crystal & space group & case & functional & remark & result & experiment \\
\hline
Pt2HfS4Se2 & P-3m1 & - & DFT-LDA & - & computed VBM–CBM gap 0.49 eV & - \\
HfTaNb & P3m1 & - & r2SCAN meta-GGA & - & V/N 19.3 Å3/atom & - \\
Pt5MgP & P4/mmm & - & DFT (PBEsol) & - & DOS within ~0.2 eV of E_F 0.408 states/eV per atom & - \\
BaAg2Si2 & I4/mmm & - & rev-vdW-DF2 & without LO-TO splitting & highest-frequency Γ mode without LO–TO splitting 343 cm-1 & - \\
ordered Cd0.25Hg0.25Zn0.5Te & P3m1 & - & DFT-LDA & doubtful: it includes the strain energy of another functional's geometry & ΔH_f -0.26 eV/atom & - \\
Bi2SrBaS5 & Cm & - & r2SCAN meta-GGA & - & mean bond length at the Ba site for 7-fold coordination 3.230 Å; mean bond length at the Sr site for 7-fold coordination 3.162 Å & - \\
NaK2P & F-43m & - & WC & - & V/N 26.6 Å3/atom & - \\
Na2CdSTe & P3m1 & +3.38% shear strain between [1-100] and [0001] & mBJ & - & computed lowest direct bandgap 2.557 eV & - \\
GaCaAsO & P6_3mc & - & DFT (PBEsol) & - & lowest ω_opt(Γ) (< 0 if imaginary) 55.04 cm-1 & - \\
KNbO3 & Amm2 & -1.6% biaxial strain in the (010) plane & r2SCAN meta-GGA & - & E_strained − E_unstrained 7.332 meV atom⁻¹; average of the two in-plane principal stresses (tension taken as positive) -5.793 GPa & - \\
AlIn2N3 & P-3m1 & +0.8% equibiaxial strain in (0001) & DFT (PBEsol) & without LO-TO splitting & highest-frequency Γ mode without LO–TO splitting 594 cm-1 & - \\
SnCs2H6 & P-3m1 & - & DFT-LDA & - & elastic constant C33 28.03 GPa; elastic constant C44 14.59 GPa; Voigt-Reuss-Hill Poisson ratio ν_VRH 0.252; longitudinal wave speed c_L in a polycrystal 2.990 km s⁻¹; isotropic aggregate V_S 1.722 km s⁻¹; elastic Debye temperature θ_D 225.6 K & - \\
BiSb3Nb4O16 & P1 & - & DFT (PBEsol) & doubtful: the cell isn't fully relaxed & longitudinal wave speed c_L in a polycrystal 4.405 km s⁻¹; isotropic aggregate V_S 2.388 km s⁻¹; elastic Debye temperature θ_D 332.9 K & - \\
Cd2SnPbGe2P2As2 & P1 & - & PET-OMAD-S (machine-learned potential) & - & bulk modulus 53 GPa & - \\
Cs2AuAlH6 & Cm & - & PET-OMat-S (machine-learned potential) & - & Hill-averaged shear modulus G_H 3.37 GPa; aggregate Young's modulus Y (VRH) 8.78 GPa; Voigt-Reuss-Hill Poisson ratio ν_VRH 0.303; longitudinal wave speed c_L in a polycrystal 1.800 km s⁻¹; isotropic aggregate V_S 0.956 km s⁻¹; elastic Debye temperature θ_D 112.9 K & - \\
ZnPdY2O6 & R-3 & - & WC & - & V/N 11.6 Å3/atom & - \\
Zn2CuZr3 & P4/mmm & - & HSE06 hybrid DFT & - & lowest ω_opt(Γ) (< 0 if imaginary) 95.49 cm-1 & - \\
CrInO2 & R-3m & ε_biax = +1.5% in the (11-20) plane, all other strains zero & DFT (PBEsol) & - & lowest ω_opt(Γ) (< 0 if imaginary) 60.70 cm-1 & - \\
TaTi2CN2 & Imm2 & - & PET-OMAD-S (machine-learned potential) & - & ΔH_f -1.49 eV/atom & - \\
CuAuTa & P-6m2 & - & EAM (force field) & - & elastic constant C44 17.62 GPa; Voigt-Reuss-Hill Poisson ratio ν_VRH 0.403; longitudinal wave speed c_L in a polycrystal 3.432 km s⁻¹; isotropic aggregate V_S 1.386 km s⁻¹; elastic Debye temperature θ_D 185.1 K & - \\
Ag3AuSe2 & R32 & +1% uniaxial strain along [11-20] & r²SCAN+SOC & - & V/N 22.3 Å3/atom & unstrained Ag3AuSe2 (I4132): volume 20.62 Å³/atom (diffraction) \\
CuNi7 & Fm-3m & - & SCAN & - & DOS within ~0.2 eV of E_F 1.063 states/eV per atom; spin polarization around the Fermi energy -75.07 %; maximum site-projected spin moment 0.752 μB & - \\
Al4Cu3Ti & P4/mmm & - & HSE06 hybrid DFT & - & lowest ω_opt(Γ) (< 0 if imaginary) 72.45 cm-1 & - \\
TaZrCrMo3 & R3m & - & r²SCAN+rVV10 & - & ΔH_f 0.01 eV/atom & - \\
chalcopyrite SnMgAs2 & - & - & DFT (PBEsol) & - & Hill-averaged shear modulus G_H 21.47 GPa; aggregate Young's modulus Y (VRH) 56.53 GPa; elastic constant C11 69.70 GPa; elastic constant C12 41.62 GPa; elastic constant C13 42.62 GPa; elastic constant C33 68.07 GPa & - \\
Ge2BiSbSe5 & Cm & uniaxial strain ∥ [100]: +0.5% & HSE06 hybrid DFT & - & computed VBM–CBM gap 0.40 eV & - \\
MoNa2Br6 & R-3 & - & r²SCAN+rVV10 & without LO-TO splitting & highest-frequency Γ mode without LO–TO splitting 226 cm-1 & - \\
TaZr2SiC4 & P3m1 & - & MACE-MPA-0 (machine-learned potential) & - & V/N 14.5 Å3/atom & - \\
CdSnS2 & P-3m1 & - & r2SCAN meta-GGA & - & electron band mass 0.28 m_e & - \\
TiReSn2S8 & C2/m & - & PET-MAD-S 1.6 (machine-learned potential) & - & lowest ω_opt(Γ) (< 0 if imaginary) -82.51 cm-1 & - \\
CrNb5 & Cmmm & - & HSE12+SOC & - & V/N 16.8 Å3/atom & - \\
SrScZn4 & Pmmm & - & DFT (PBEsol) & - & elastic Debye temperature θ_D 290.0 K & - \\